Simulation summary

Task: estimate the HSE12s result for cubic ZrPdAuSn in F-43m, no. 216.
Answer: theoretical band gap 0.0 eV

Task: estimate the r²SCAN result for rock-salt PbSe in Fm-3m (-1.2% biaxial strain in the (110) plane).
Answer: volume 29 Å³/atom
When unstrained PbSe (Fm-3m) is measured, the volume is 28.45 Å³/atom (120 K, diffraction).

Q: What does rev-vdW-DF2 give for orthorhombic RbAu2PTe4 in I222, no. 23 (remark: doubtful: it relaxed to a cell whose proportions differ from the given one's by over 8%; without LO-TO splitting)?
A: The top optical phonon is 316 cm-1.

Q: What does OFR2 give for orthorhombic YRhC2 in Amm2, no. 38 (+1% axial strain in the [010] direction)?
A: The theoretical band gap is 0.0 eV.

Task: estimate the optB86b-vdW result for triclinic AuSCl in P-1, no. 2.
Answer: energy of formation -0.3 eV/atom

Q: What does HSE give for Ta3NbW2Ru2 in Pmm2?
A: The theoretical band gap is 0.0 eV.

Q: What does OFR2 give for rhombohedral Y2Rh3Ge in R-3m, no. 166 (remark: doubtful: it includes the strain energy of another functional's geometry)?
A: The energy of formation is -0.9 eV/atom.

Q: What does DFT-LDA give for cubic BAs in F-43m (+1.6% uniaxial strain along [110])?
A: The volume is 13 Å³/atom.
In the lab, unstrained BAs (F-43m) shows a volume of 13.63 Å³/atom (diffraction).

Q: What does MS1 give for TaNb2Si2 in P4/mbm?
A: The density of states within about 0.4 eV of the Fermi level is 0.515 states/eV per atom.

Q: What does rVV10 give for monoclinic GaTe in C2/m?
A: The volume is 31 Å³/atom.
In experiments on it, the volume is 29.94 Å³/atom (diffraction).

Q: What does RPA@r2SCAN give for SrAuAg in P-6m2?
A: The energy of formation is -0.5 eV/atom.

Task: estimate the RS-DDH+SOC result for orthorhombic IBr in Cmcm, no. 63 (in the unit cell of ICl).
Answer: theoretical band gap 2.8 eV

Task: estimate the TASK result for tetragonal MgSc2SiO6 in I4/m, no. 87.
Answer: theoretical smallest direct gap 3.870 eV

Task: estimate the HSE result for orthorhombic La2GeSi in Pmc2_1, no. 26.
Answer: energy of formation -0.9 eV/atom

Q: What does N12 give for tetragonal FePdPt2 in P4/mmm, no. 123 (-1.5% axial strain in the [110] direction)?
A: The net moment is 1.0 μB/atom.

Task: estimate the OFR2 result for monoclinic Sn2PtSe5S in Cm, no. 8.
Answer: hole mass (harmonic mean over directions) 0.419 m_e

Q: What does revPBE0 give for WMoO6 in R3m?
A: The volume is 14 Å³/atom.

Task: estimate the DFT-LDA result for tetragonal NiAu in P4/nmm, no. 129 (under an applied pressure of 8 GPa).
Answer: density of states within about 0.2 eV of the Fermi level 1.117 states/eV per atom, mean Fermi velocity 2.236 10⁵ m/s, spin polarisation near the Fermi level -54.29 % and largest spin moment on one atom 0.406 μB

Task: estimate the DFT-LDA result for VMoC2 in R3m.
Answer: density of states within about 0.2 eV of the Fermi level 0.493 states/eV per atom and mean Fermi velocity 3.663 10⁵ m/s

Task: estimate the r²SCAN result for tetragonal Lu2MoO6 in I-42m, no. 121 (remark: without LO-TO splitting).
Answer: top optical phonon 961 cm-1

Task: estimate the PET-MAD-S 1.6 (machine-learned potential) result for RbNaAg2Se2 in P-3m1.
Answer: bulk modulus 30 GPa

Q: What does r2SCAN+SOC give for HfCuGa in Immm?
A: The theoretical band gap is 0.0 eV.

Q: What does HSE give for Bi2O2S in P-3m1 (+1% biaxial strain in the (0001) plane)?
A: The strain normal to the (0001) plane is -0.985 %.

Task: estimate the rVV10 result for Hf3Ti2SSe9 in P3m1.
Answer: lowest optical phonon at the zone centre (negative if imaginary) 13.31 cm⁻¹